Y2Ni2Te [P-6m2], +1% biaxial strain in the (0001) plane by HSEsol+SOC => volume 22 Å³ per atom
BaGaAs [P3m1] by r2SCAN meta-GGA => formation energy -0.9 eV per atom
Ti4MoAl [P4/mmm] by r2SCAN+rVV10 => volume 16 Å³ per atom
inverse perovskite Sr3NSb, -3% biaxial strain in the (001) plane, other dimensions held by r2SCAN meta-GGA => mean distance to the nearest neighbour 2.744 Å, shortest distance from Sb to its first shell of neighbours 3.563 Å, longest distance from Sb to its first shell of neighbours 3.618 Å
SrHfO3 [Cmcm] by r2SCAN meta-GGA => lowest optical phonon at the zone centre (negative if imaginary) -76.85 cm⁻¹, mean electronic relative permittivity 4.081, long-wavelength refractive index (mean over directions) 2.020
monoclinic Ga2O3, -2.4% uniaxial strain along [100] by PET-MAD-S 1.6 (machine-learned potential) => energy relative to the unstrained cell 3.275 meV/atom, uniaxial stress, positive in tension -4.078 GPa
CdCoOS [P4/nmm] by DFT (PBEsol) => volume 15 Å³ per atom
Sc6AsP2Se3 [C2/m] by PET-MAD-S 1.6 (machine-learned potential) => formation energy -1.8 eV per atom
Sr2AuO2Br [R-3m] by r2SCAN meta-GGA (remark: without LO-TO splitting) => highest zone-center phonon 595 cm⁻¹
Sc4P3Se [Pm-3m] by HSE06 hybrid DFT => density of states within about 0.2 eV of the Fermi level 0.172 states/eV per atom
RuPt [P4/mmm], +1.8% shear strain between [100] and [001] by r2SCAN meta-GGA => lowest optical phonon at the zone centre (negative if imaginary) 154.4 cm⁻¹
GaAsO4 [Cmmm] by DFT (PBEsol) (remark: doubtful) => static dielectric constant 16
CdInPS [R3m] by evGW0@r2SCAN => computed band gap 1.6 eV
InHI [Immm] by DFT (PBEsol) => static dielectric constant 21
KInO2 [P6_3/mmc] by HSE06+BSE => refractive index at 589 nm with excitons 2.056
Zr2AuZn [Pmm2] by PET-OMat-S (machine-learned potential) (remark: without LO-TO splitting) => highest zone-center phonon 203 cm⁻¹
RuW2C2N [Amm2] by PET-OMAD-S (machine-learned potential) => formation energy 0.0 eV per atom
GeSi5 [C2/m] by revTPSS (remark: doubtful: it includes the strain energy of another functional's geometry) => formation energy 0.0 eV per atom
Pb3S2Se [I4/mmm], at 2 GPa by WC => computed smallest direct gap 0.146 eV
ZrAlSe [P4/nmm] by HSE06 hybrid DFT (remark: doubtful: it includes the strain energy of another functional's geometry) => formation energy -1.0 eV per atom
Fe2CoMn2Ni [P4mm], on the lattice of Fe2CoPt2Ni by DFT (PBEsol) (remark: doubtful; without LO-TO splitting) => highest zone-center phonon 218 cm⁻¹
TlInSe2 [R3m] by LAK => volume 29 Å³ per atom; vs experiment: TlInSe2 (I4/mcm): volume 27.90 Å³/atom (diffraction)
ordered AlP0.4As0.4Sb0.2 [Imm2], at 2 GPa by r2SCAN meta-GGA => lowest optical phonon at the zone centre (negative if imaginary) 63.78 cm⁻¹, mean lattice thermal conductivity at 300 K 33.92 W/(m K), mean lattice thermal conductivity at 300 K with a single isotope of each element 34.22 W/(m K)
Mg3Zn4O7 [R3m] by rigid-ion Morse (force field) (remark: without LO-TO splitting) => highest zone-center phonon 715 cm⁻¹